Q: What does r²SCAN give for Th4Si3GeSe4 (space group C2/m)?
A: The density ρ is 8.138 g/cc, the average nearest-neighbor distance ⟨dNN⟩ is 2.957 angstrom, the unit-cell parameter a is 5.682 angstrom, the length of lattice vector b is 17.71 angstrom, the unit cell dimension c is 5.682 angstrom and the lattice angle β of the conventional cell is 90.18 °.

Q: What does r²SCAN give for LaNbO4 (space group Cmc21)?
A: The density ρ is 5.984 g/cc, the average nearest-neighbor distance ⟨dNN⟩ is 2.016 angstrom, the unit-cell parameter a is 3.947 angstrom, the length of lattice vector b is 14.64 angstrom, the unit cell dimension c is 5.683 angstrom and the mean Nb–neighbor distance (6 nearest neighbors) is 1.995 angstrom.
When LaNbO4 (monoclinic, C2/c) is measured, the density is 5.906 g/cm³ (powder, X-ray density, XRD unit cell).

Q: What does r²SCAN give for Hf2PdAg intermetallic (space group Fm-3m, No. 225)?
A: The density ρ is 12.62 g/cc, the average nearest-neighbor distance ⟨dNN⟩ is 2.901 angstrom, the unit-cell parameter a is 6.699 angstrom and the average nearest-neighbor distance at the 8-coordinate Hf site is 2.901 angstrom.

Task: estimate the r²SCAN result for barium zinc cadmium oxide (Ba2ZnCd3O6) (space group C2, No. 5).
Answer: density ρ 6.953 g/cc, average nearest-neighbor distance ⟨dNN⟩ 2.233 angstrom, unit-cell parameter a 5.772 angstrom, length of lattice vector b 11.38 angstrom, unit cell dimension c 5.779 angstrom and lattice angle β of the conventional cell 103.4 °

Q: What does r²SCAN give for Zn6SeTe5 (space group P3m1, No. 156)?
A: The density ρ is 5.560 g/cc, the average nearest-neighbor distance ⟨dNN⟩ is 2.597 angstrom, the unit-cell parameter a is 4.265 angstrom, the unit cell dimension c is 21.04 angstrom and the average nearest-neighbor distance at the 4-coordinate Zn site is 2.618 angstrom.

Q: What does r²SCAN give for scandium germanide (ScGe) (space group Cmcm, No. 63)?
A: The density ρ is 5.123 g/cc, the average nearest-neighbor distance ⟨dNN⟩ is 2.687 angstrom, the unit-cell parameter a is 4.010 angstrom, the length of lattice vector b is 10.09 angstrom, the unit cell dimension c is 3.768 angstrom and the average nearest-neighbor distance at the 7-coordinate Sc site is 2.858 angstrom.
Measurements on it find a = 4.007, b = 10.06, c = 3.762 Å (powder, diffraction, on the paper's own axes).

Task: estimate the PBEsol result for PtRhCu2 intermetallic (space group Fm-3m, No. 225).
Answer: density ρ 13.71 g/cc, average nearest-neighbor distance ⟨dNN⟩ 2.557 angstrom, unit-cell parameter a 5.906 angstrom and average nearest-neighbor distance at the 8-coordinate Rh site 2.557 angstrom

Task: estimate the r²SCAN result for InGa4Sb5 (space group I-4).
Answer: density ρ 5.548 g/cc, average nearest-neighbor distance ⟨dNN⟩ 2.674 angstrom, unit-cell parameter a 9.824 angstrom, unit cell dimension c 6.218 angstrom and average nearest-neighbor distance at the 4-coordinate Sb site 2.693 angstrom

Q: What does r²SCAN give for beryllium aluminum selenide (BeAl2Se4) (space group I-4, No. 82)?
A: The density ρ is 4.010 g/cc, the average nearest-neighbor distance ⟨dNN⟩ is 2.307 angstrom, the unit-cell parameter a is 5.381 angstrom, the unit cell dimension c is 10.84 angstrom and the mean Se–neighbor distance (3 nearest neighbors) is 2.357 angstrom.

Q: What does PBEsol give for NbVW intermetallic (space group P4/nmm, No. 129)?
A: The density ρ is 11.83 g/cc, the average nearest-neighbor distance ⟨dNN⟩ is 2.682 angstrom, the unit-cell parameter a is 3.132 angstrom, the unit cell dimension c is 9.379 angstrom and the average nearest-neighbor distance at the 14-coordinate Nb site is 2.942 angstrom.

Task: estimate the r²SCAN result for Sc2VAlN (space group P4/mmm).
Answer: density ρ 3.884 g/cc, average nearest-neighbor distance ⟨dNN⟩ 2.270 angstrom, unit-cell parameter a 4.444 angstrom, unit cell dimension c 3.937 angstrom and average nearest-neighbor distance at the 2-coordinate V site 1.968 angstrom

Task: estimate the r²SCAN result for cesium cadmium thallium fluoride (CsCdTlF4) (space group I4mm, No. 107).
Answer: density ρ 6.181 g/cc, average nearest-neighbor distance ⟨dNN⟩ 2.399 angstrom, unit-cell parameter a 4.436 angstrom, unit cell dimension c 14.36 angstrom and average nearest-neighbor distance at the 6-coordinate Cd site 2.215 angstrom